Calculated properties

Within mBJ, SnSiO4 [C222_1] is found to have an electron effective mass of 0.82 m_0.

PbSi7C4 [P3m1] was studied in AM05 (remark: doubtful: it includes the strain energy of another functional's geometry), where its formation enthalpy equals 0.15 eV per atom.

Within PBEsol, PbSnS2 [Imma] is found to have an E − E(R-3m ordering) of 1.450 meV/atom.

CoAu2InBi [P3m1] was studied in WC, where its magnetic moment per atom equals 0.35 μ_B/atom.

Within PBE, Sr2ZrNbO6 [C2/m] is found to have a calculated density of 5.513 g/cm3, a nearest-neighbor distance averaged over all atoms of 2.149 angstrom, a cell length a of 9.999 angstrom, a cell parameter along the b axis of 5.790 angstrom, a unit cell dimension c of 5.815 angstrom and a conventional-cell β of 125.4 deg.

Mg2GaAl3O8 [C2/m] (-1.6% (100) biaxial strain) was studied in PBE, where its V/N equals 9.6 A^3/atom.

Within revPBE+D3, t-Se (-2.25% uniaxial deformation along [11-20]) is found to have a reciprocal of the direction-averaged inverse hole effective mass of 0.310 m_0, a strain energy of 0.881 meV/atom and a tension-positive uniaxial stress of -0.472 GPa. Experimentally, unstrained Se (trigonal, P3121) has a hole mass of 1.4 m_e (density-of-states).

A 2D sheet of BiSb3S3Te3 was studied in LAK (remark: doubtful), where its E_vac − E_CBM equals 3.86 eV.

ZrAs2 [Pnma] was studied in PET-OMAD-S (machine-learned potential), where its V/N equals 18.6 A^3/atom. Measurements on it find a volume of 18.87 Å³/atom (diffraction).

4H-SiC [P6_3mc] (+1.2% (0001) biaxial strain) was studied in GFN1-xTB (tight binding), where its V/N equals 11.5 A^3/atom. When unstrained SiC (R3m) is measured, the volume is 10.36 Å³/atom (diffraction).

Within SevenNet-l3i5 (machine-learned potential), Al3GaSb2As2 [Pmm2] is found to have a VRH shear modulus G of 23.25 GPa, a Young's modulus (Voigt–Reuss–Hill average) of 61.33 GPa, a ν_VRH of 0.319, a Vickers hardness (empirical model) of 3.511 GPa, a longitudinal sound speed in the polycrystalline material of 4.577 km s⁻¹ and a transverse elastic wave velocity in the polycrystal of 2.361 km s⁻¹.

Within GW (G0W0 from PBE), AlBN2 [Pmmn] (under 6 GPa) is found to have a computed lowest direct bandgap of 5.040 eV.